cubic Hf$_{2}$SnBaO$_{6}$ (space group #225)
functional: MS1
calculated smallest direct gap: 3.008 eV

V5Cr4 (space group I4/mmm)
functional: DFT (r2SCAN)
density of states within about 0.2 eV of the Fermi level: 0.956 states/eV per atom

tetragonal Sn$_{4}$Au (space group #88)
functional: DFT (r2SCAN)
density of states within about 0.2 eV of the Fermi level: 0.478 states/eV per atom
energy relative to the Ccce structure: 46.91 meV/atom

trigonal AgScSe$_{2}$ (space group #156), on the lattice of ScAgS2
functional: AM05
calculated smallest direct gap: 1.213 eV

trigonal Mo$_{4}$Ta$_{3}$Nb$_{2}$ (space group #164)
functional: DFT (r2SCAN)
energy of formation: -0.15 eV/atom

PbSnSe2 (space group Amm2)
functional: TPSS
remark: doubtful: it includes the strain energy of another functional's geometry
energy of formation: -0.53 eV/atom

ZnO (space group P3m1), +1.2% biaxial strain in the (0001) plane
functional: DFT-PBEsol
hole mass (harmonic mean over directions): 0.397 m_e
median energy of the optical transitions: 5.815 eV
energy relative to the unstrained cell: 2.273 meV/atom
mean in-plane stress, positive in tension: 2.714 GPa
measured: unstrained ZnO (wurtzite, P63mc): hole mass 0.59 m_e

orthorhombic Bi$_{3}$La$_{4}$Te (space group #69)
functional: hybrid DFT (HSE06)
calculated band gap: 0.00 eV

monoclinic C$_{2}$H$_{12}$Ga$_{2}$N$_{2}$ (space group #14), at 1 GPa
functional: r2SCAN+D3(BJ)
remark: doubtful
hole mass (harmonic mean over directions): 2.523 m_e

rhombohedral Ga$_{4}$In$_{3}$P$_{6}$As (space group #160), +2% biaxial strain in the (0001) plane
functional: DFT-PBEsol
hole mass (harmonic mean over directions): 0.330 m_e
energy relative to the unstrained cell: 8.239 meV/atom
mean in-plane stress, positive in tension: 2.905 GPa

tetragonal MoCrNb$_{4}$B$_{4}$ (space group #83), on the lattice of Nb4CrCuB4
functional: DFT-PBEsol
elastic constant C33: 528.5 GPa
elastic constant C44: 234.4 GPa
Poisson's ratio (Hill average): 0.223
longitudinal speed of sound in a polycrystal: 8.510 km/s
transverse speed of sound in a polycrystal: 5.083 km/s
elastic Debye temperature: 747.8 K

TiMnCo4 (space group F-43m)
functional: PBEsol+SOC
density of states within about 0.2 eV of the Fermi level: 1.129 states/eV per atom
largest spin moment on one atom: 3.320 μB
largest orbital moment on one atom, in size: 0.067 μB

orthorhombic Ti$_{4}$MgN$_{5}$ (space group #71)
functional: PET-MAD-S 1.6 (machine-learned potential)
remark: without LO-TO splitting
top optical phonon: 596 cm-1

NbWSi2C4 (space group P3m1)
functional: DFT-PBEsol
density of states within about 0.2 eV of the Fermi level: 0.354 states/eV per atom

orthorhombic ordered GeSe$_{0.25}$Te$_{0.75}$ (space group #26)
functional: evGW0@r2SCAN
calculated band gap: 0.40 eV

cubic GaHf$_{4}$O$_{8}$ (space group #216)
functional: DFT (r2SCAN)
lattice constant a: 9.204 Å
density: 7.766 g/cm³
mean distance to the nearest neighbour: 2.137 Å
shortest distance from O to its first shell of neighbours: 2.111 Å
longest distance from O to its first shell of neighbours: 2.339 Å

monoclinic HfRh$_{10}$Ge$_{5}$ (space group #6)
functional: PET-OMAD-S (machine-learned potential)
remark: without LO-TO splitting
top optical phonon: 267 cm-1

monoclinic Al$_{2}$Cd$_{2}$SiGeO$_{8}$F$_{2}$ (space group #5)
functional: SevenNet-0+D3(BJ) (machine-learned potential)
remark: without LO-TO splitting
top optical phonon: 909 cm-1

Cu4Cd2Ge2SeSTe6 (space group Cm)
functional: hybrid DFT (HSE06)
volume: 26.8 Å³/atom

monoclinic AuSb$_{3}$O$_{6}$ (space group #10), at 10 GPa
functional: r2SCANh
calculated smallest direct gap: 1.516 eV

orthorhombic Sn$_{4}$LiNiLa$_{2}$ (space group #38), on the lattice of La2NiLiGe4
functional: DFT (r2SCAN)
density of states within about 0.2 eV of the Fermi level: 0.316 states/eV per atom

orthorhombic Ga$_{3}$B$_{3}$N$_{4}$As$_{2}$ (space group #38)
functional: rev-vdW-DF2
volume: 14.1 Å³/atom

monoclinic Zn$_{3}$Cd$_{2}$Mg$_{3}$O$_{8}$ (space group #8), at 3 GPa
functional: DFT-PBEsol
mean electron mass: 0.21 m_e

tetragonal Sn$_{2}$InPd$_{9}$ (space group #123)
functional: SevenNet-0 (machine-learned potential)
lowest optical phonon at the zone centre (negative if imaginary): 52.78 cm⁻¹

CoPd2 (space group Immm)
functional: MEAM (force field)
bulk modulus: 271 GPa

tetragonal CoMnGe (space group #107)
functional: LDA (VWN)
density of states within about 0.2 eV of the Fermi level: 0.788 states/eV per atom
mean Fermi velocity: 2.653 10⁵ m/s
spin polarisation near the Fermi level: -0.51 %
largest spin moment on one atom: 1.916 μB
measured: CoMnGe (hexagonal Ni2In-type, P63/mmc): ordered moment 2.4 μB (for Mn, NMR)

tetragonal Pt$_{2}$TiZrSi$_{2}$ (space group #115)
functional: rSCAN
hole mass (harmonic mean over directions): 0.579 m_e

Sr2OTe (space group P4/nmm), at 2 GPa
functional: hybrid DFT (HSE06)
onset of strong absorption (10 per μm): 3.898 eV
reflectance at 589 nm: 15.20 %
refractive index at 589 nm: 2.278
extinction coefficient at 589 nm: 0.000
refractive index at 193 nm: 2.489
extinction coefficient at 193 nm: 1.529

monoclinic BiAs$_{7}$S$_{12}$ (space group #6), -1.6% biaxial strain in the (010) plane
functional: r2SCAN+D3(BJ)
lattice constant a: 10.83 Å
lattice constant b: 3.606 Å
lattice constant c: 11.17 Å
density: 4.259 g/cm³
mean distance to the nearest neighbour: 2.318 Å
shortest distance from As to its first shell of neighbours: 2.252 Å

PtNb2S4Se2 (space group C2/m)
functional: r2SCAN+D3(BJ)
volume: 20.1 Å³/atom

orthorhombic CrI$_{2}$ (chromium diiodide) (space group #36)
functional: rVV10
bulk modulus: 19 GPa

monoclinic C$_{5}$H$_{3}$Cl$_{2}$HgI$_{2}$P (space group #15)
functional: r2SCAN+D3(BJ)
density: 3.491 g/cm³
mean distance to the nearest neighbour: 1.604 Å
lattice constant a: 29.64 Å
lattice constant b: 4.286 Å
lattice constant c: 19.67 Å
β of the conventional cell: 109.5 °